Computed values

Cd3GeI8 [No. 166] (-0.5% equibiaxial strain in (0001)) was studied in rVV10 (remark: without LO-TO splitting), where its highest zone-center phonon frequency equals 144 cm-1.
Within PBEsol, Mg6CuGa [No. 139] (remark: without LO-TO splitting) is found to have a highest zone-center phonon frequency of 259 cm-1.
Within PET-MAD-S 1.6 (machine-learned potential), NbRuRhAl [No. 99] (remark: without LO-TO splitting) is found to have a highest zone-center phonon frequency of 354 cm-1.
Within r2SCAN, Sn4GeTe5 [No. 79] ([100]–[001] shear strain: +2.25%) (remark: doubtful: the cells may differ in a second way, such as a distortion that only some of them made, so their differences needn't come from the stated change; without LO-TO splitting) is found to have a highest zone-center phonon frequency of 138 cm-1.
Within HSE06, fergusonite lutetium niobate [No. 15] (+2% biaxial strain parallel to (001), zero out-of-plane strain) (remark: without LO-TO splitting) is found to have a highest zone-center phonon frequency of 816 cm-1.
CoAl2 [No. 225] (constrained to the PtAl2 lattice) was studied in HSE06 (remark: doubtful; without LO-TO splitting), where its highest zone-center phonon frequency equals 264 cm-1.
CsRbMg2P2 [P4mm] was studied in PBEsol (remark: without LO-TO splitting), where its highest zone-center phonon frequency equals 331 cm-1.
Within HSE06, RbAu3Si [No. 160] (+0.5% equibiaxial strain in (11-20)) (remark: without LO-TO splitting) is found to have a highest zone-center phonon frequency of 300 cm-1.
Experiment gives unstrained SrTiO3 (cubic perovskite, Pm-3m) a highest zone-centre phonon of 546 cm⁻¹ (earlier experimental reports). cubic STO ([110]–[001] shear strain: +1.12%) was studied in r2SCAN+D3(BJ)-ATM (remark: without LO-TO splitting), where its highest zone-center phonon frequency equals 545 cm-1.
HfNiP [No. 187] (+2.4% biaxial strain parallel to (0001), zero out-of-plane strain) was studied in r2SCAN (remark: without LO-TO splitting), where its highest zone-center phonon frequency equals 392 cm-1.
Within r2SCAN, Ni5Ag [No. 65] (remark: without LO-TO splitting) is found to have a highest zone-center phonon frequency of 267 cm-1.
Within PET-MAD-S 1.6 (machine-learned potential), YZrNb2Ge2 [No. 99] (remark: without LO-TO splitting) is found to have a highest zone-center phonon frequency of 242 cm-1.
BeCd2Zn3Te6 [No. 156] was studied in PBEsol (remark: without LO-TO splitting), where its highest zone-center phonon frequency equals 464 cm-1.
Within rev-vdW-DF2, GaBNAs [No. 187] (P = 1.5 GPa) (remark: without LO-TO splitting) is found to have a highest zone-center phonon frequency of 916 cm-1.
RbIrS2 [R-3m] was studied in PBEsol (remark: without LO-TO splitting), where its highest zone-center phonon frequency equals 342 cm-1.
Within PET-OMAD-S (machine-learned potential), A15 Mo3Al (remark: without LO-TO splitting) is found to have a highest zone-center phonon frequency of 351 cm-1.